Simulation summary

SrZn2Ge2 [I4/mmm], +1% uniaxial strain along [100] by SevenNet-l3i5 (machine-learned potential) → volume 21.2 Å³ per atom
CuAlCl4 [P2/m, monoclinic] by DFT-r2SCAN → mean electron mass 0.49 electron masses
ordered Ga0.5Al0.5P0.25As0.75 [P-4m2, tetragonal] by DFT (LDA) → mean electron mass 0.09 electron masses
VNbO4 [I-4m2, tetragonal], NM calculation by DFT-PBE → calculated band gap 0.00 eV
TaWS2Te2 [Cm, monoclinic], +3% strain along [010], no Poisson relaxation by r2SCAN+D3(BJ) → mean distance to the nearest neighbour 2.537 Å, shortest distance from W to its first shell of neighbours 2.421 Å, longest distance from W to its first shell of neighbours 2.747 Å
beta-NaFeO2-type ZnGeN2, biaxially strained by -1.2% in the (001) plane by DFT-PBE → lattice constant a 5.444 Å, lattice constant b 6.418 Å, lattice constant c 5.278 Å, density 5.979 g/cm³, mean distance to the nearest neighbour 1.907 Å, shortest distance from Zn to its first shell of neighbours 2.032 Å [observed: ZnGeN2 (Pna21): a = 5.454, b = 6.441, c = 5.194 Å (diffraction, on the paper's own axes)]
GaNbO4 [Cmmm, orthorhombic], +1.5% (001) biaxial strain, out-of-plane dimension fixed by HSE06@PBE → calculated smallest direct gap 3.438 eV
Ti4Co5Ni [P4/mmm, tetragonal], +1% (110) biaxial strain, out-of-plane dimension fixed by DFT-PBEsol (remark: doubtful) → net moment 0.10 μB per atom